{"compound": "Cs2O8ScTa2", "space_group": "P4/mmm", "method": "DFT (r2SCAN)", "electronic density of states near the Fermi level (within about 0.4 eV) [states/eV per atom]": 0.382}
{"compound": "Re2TaTi", "space_group": "P2/m", "method": "DFT (PBEsol)", "electronic density of states near the Fermi level (within about 0.2 eV) [states/eV per atom]": 0.518}
{"compound": "Si (silicon)", "space_group": "Ia-3", "experiment": "Debye temperature = 517 K (polycrystal, calorimetric, low-temperature heat capacity)", "method": "DFT (PBEsol)", "remark": "doubtful", "θD from the mean sound velocity [K]": 609.6}
{"compound": "rocksalt lutetium monosulfide", "space_group": "Fm-3m", "experiment": "volume = 18.82 Å³/atom (diffraction)", "method": "PBE+D3", "cell volume per atom [Å³ per atom]": 19.0}
{"compound": "In2Ga4P5As", "space_group": "Cm", "system": "-2.4% uniaxial strain along [100]", "method": "DFT (PBEsol)", "cell volume per atom [Å³ per atom]": 21.9}
{"compound": "InAs (indium arsenide)", "space_group": "P63/mmc", "experiment": "InAs (F-43m): bulk modulus = 57.9 GPa (from measured elastic constants)", "method": "revPBE", "B0 [GPa]": 55}
{"compound": "ordered W0.5Mo0.5SeTe", "space_group": "P3m1", "system": "at a pressure of 0.5 GPa", "method": "PBE+D3(BJ)", "average electron effective mass [m₀]": 0.45}
{"compound": "MnTe (manganese telluride)", "space_group": "P63/mmc", "system": "under biaxial strain of +2.4% in the (0001) plane", "method": "DFT (PBE)", "total magnetic moment per atom [μB per atom]": 1.20}
{"compound": "N8PbSi5", "space_group": "Pm", "method": "DFT (r2SCAN)", "average electron effective mass [m₀]": 0.57}
{"compound": "B2NP", "space_group": "R3m", "system": "under biaxial strain of -2% in the (0001) plane", "method": "DFT (LDA)", "cell volume per atom [Å³ per atom]": 8.3}
{"compound": "O4TiV", "space_group": "Cmmm", "system": "+1.5% [001] uniaxial strain", "method": "DFT (PBE)", "cell volume per atom [Å³ per atom]": 10.4}
{"compound": "zabuyelite (Li2CO3)", "space_group": "C2/c", "system": "+2.4% biaxial strain in the (001) plane", "experiment": "Li2CO3 (C2/c): a = 8.361, b = 4.977, c = 6.196 Å (298 K, neutron powder diffraction, on the paper's own axes); unstrained Li2CO3 (monoclinic, C2/c): density = 2.11 g/cm³", "method": "DFT (PBEsol)", "unit-cell parameter a [Å]": 8.556, "unit-cell parameter b [Å]": 5.110, "unit cell dimension c [Å]": 6.066, "D_calc [g/cc]": 2.095, "average nearest-neighbor distance [Å]": 1.505, "distance from oxygen to the closest atom in its first coordination shell [Å]": 1.285}
{"compound": "Mg8S7Se", "space_group": "P3m1", "method": "DFT (LDA)", "formation energy [eV atom⁻¹]": -1.48}
{"compound": "rocksalt rubidium bromide", "space_group": "Fm-3m", "system": "-2% [001] uniaxial strain", "experiment": "unstrained RbBr (Fm-3m): volume = 40.65 Å³/atom (diffraction)", "method": "PBE+D3(BJ)", "cell volume per atom [Å³ per atom]": 39.6}
{"compound": "AlRuTaTi", "space_group": "P4mm", "method": "DFT (PBE)", "lowest zone-centre optic mode frequency (negative when imaginary) [cm⁻¹]": 121.3}
{"compound": "HfTi3O8", "space_group": "C2/m", "system": "+0.75% shear strain between [100] and [010]", "method": "DFT (PBEsol)", "calculated band gap [eV]": 1.94}